monoclinic Cl₃FFe₂ in C2/m was studied in DFT-HSE06, where its sizes of the largest moments within atomic spheres (Fe) equals 3.50 μB and its sizes of the largest moments within atomic spheres (F) equals 0.10 μB. triclinic Cu₃Nb₂O₈ in P-1 was studied in DFT-HSE06, where its sizes of the largest moments within atomic spheres (Cu) equals 0.75 μB and its sizes of the largest moments within atomic spheres (O) equals 0.11 μB. Experimentally, it has an ordered moment of 0.89 μB (for Cu, the larger of two copper sites' moments, at 1.6 K, by neutron diffraction, on a powder).